formula	space group	case	theory	remark	result	experiment
Nb1 Te4 W1	-	two-dimensional structure, +0.75% in-plane uniaxial strain perpendicular to the shortest lattice vector	GGA-PBE	-	calculated bandgap 0.00 eV	-
CuAu-I ordered InGaAs$_2$	P$\bar{4}$m2	-	HSE06	-	calculated bandgap 0.73 eV	Ga0.5In0.5As (alloy, F-43m): band gap 0.81 eV
Ir	-	-	PET-OMat-S (machine-learned potential)	-	Voigt–Reuss–Hill shear modulus 214.3 GPa; E$_{Hill}$ 529.8 GPa; elastic stiffness coefficient c$_{11}$ 558.3 GPa; elastic stiffness coefficient c$_{12}$ 222.5 GPa; elastic stiffness coefficient c$_{44}$ 252.3 GPa	shear modulus 220 GPa (298 K), Young's modulus 524 GPa (fcc), C11 580 GPa (single crystal, 300 K), C12 242 GPa (fcc, 298 K), C44 256 GPa (fcc, 298 K)
1T-HfSe$_2$	P$\bar{3}$m1	under biaxial strain of +3% in the (0001) plane	CHGNet 0.3.0+D3(BJ) (machine-learned potential)	-	total energy per atom referenced to zero strain 8.639 meV atom⁻¹; ⟨σ$_∥$⟩ (tension positive) 1.805 GPa	-
B2 LiAu	-	-	r²SCAN	-	atomic volume 15.0 Å³ per atom	-
InGaN$_2$	P3m1	-	GGA-PBE	-	calculated E$_g$^dir 0.231 eV	In0.5Ga0.5N (alloy, wurtzite, P63mc): band gap 1.75 eV (film, 295 K, optical absorption)
Ba2BiNbO6	P4/mmm	-	GGA-PBEsol	-	average DOS within approximately ±0.2 eV of the Fermi level 0.118 states/eV per atom	-
AgPt$_2$BiO$_4$	I4/mmm	-	MACE-MPA-0 (machine-learned potential)	without LO-TO splitting	maximum zone-center phonon frequency (no LO-TO splitting) 579 1/cm	-
AgInCuSn	Pm	-2% uniaxial strain along [001]	PET-OMAD-S (machine-learned potential)	-	total energy per atom referenced to zero strain 0.660 meV atom⁻¹; uniaxial tensile stress (negative in compression) -0.507 GPa	-
CdZn7S6Te2	P3m1	+1.5% biaxial strain in the (11-20) plane	GGA-PBEsol	-	total energy per atom referenced to zero strain 3.255 meV atom⁻¹; ⟨σ$_∥$⟩ (tension positive) 1.665 GPa	-
Fe$_3$NiB$_4$	Cm	under uniaxial strain of +1% in the [100] direction	GGA-PBE	-	total magnetic moment per atom 0.21 μB/atom	-
GeC	Pm	under uniaxial strain of +1% in the [100] direction	GGA-PBE	-	average DOS within approximately ±0.2 eV of the Fermi level 0.234 states/eV per atom	-
BaPbRu$_2$O$_6$	Imm2	-	GGA-PBE	-	ρ 8.240 g/cc; mean nearest-neighbour (NN) spacing 2.134 Å; cell parameter a 5.677 Å; b 7.990 Å; c-axis length 5.710 Å; average Pb-site bond length (12 nearest neighbors) 2.843 Å	-
AlSc$_3$O$_6$	R3	under uniaxial strain of -3% in the [0001] direction	AM05	doubtful	effective mass of electrons 2.80 mₑ	-
BaNi$_2$AsSb	I4mm	under uniaxial strain of +4.5% in the [001] direction, other dimensions fixed	r²SCAN	-	average DOS within approximately ±0.2 eV of the Fermi level 0.684 states/eV per atom	-
PbSnI$_4$	R$\bar{3}$m	-	rev-vdW-DF2	-	cell parameter a 4.526 Å; c-axis length 42.28 Å; ρ 5.536 g/cc; mean nearest-neighbour (NN) spacing 3.226 Å	-
tetragonal perovskite PbTiO$_3$	-	under biaxial strain of +0.8% in the (110) plane	LDA	-	hole effective mass (harmonic mean over directions) 0.446 mₑ; total energy per atom referenced to zero strain 1.075 meV atom⁻¹; ⟨σ$_∥$⟩ (tension positive) 1.753 GPa	-
Ag6ZnMg	P4/mmm	-	GGA-PBE	doubtful: the k-mesh, or the interpolation on it, may be too coarse	average DOS within approximately ±0.2 eV of the Fermi level 0.273 states/eV per atom	-
Mg$_2$WB$_6$	P6/mmm	-	PET-OMat-S (machine-learned potential)	-	elastic stiffness coefficient c$_{44}$ 84.84 GPa	-
CsAuSe	Cmcm	under biaxial strain of +2.25% in the (001) plane	GGA-PBEsol	-	atomic volume 36.4 Å³ per atom	unstrained CsAuSe (Cmcm): volume 35.34 Å³/atom (diffraction)
Li$_{13}$Sn$_5$	P$\bar{3}$m1	under uniaxial strain of +1.6% in the [1$\bar{1}$00] direction	GGA-PBEsol	-	atomic volume 17.7 Å³ per atom	unstrained Li13Sn5 (P-3m1): volume 18.20 Å³/atom (diffraction)
HfZrO$_4$	P2$_1$/m	under biaxial strain of -0.8% in the (001) plane	GGA-PBEsol	doubtful	hole effective mass (harmonic mean over directions) 1.892 mₑ	-
MgZnSSe	R3m	-	GGA-PBEsol	-	effective mass of electrons 0.15 mₑ	-
Pb$_4$TeSe$_3$	Pm$\bar{3}$m	under uniaxial strain of -1.2% in the [111] direction	GGA-PBEsol	-	atomic volume 29.5 Å³ per atom	-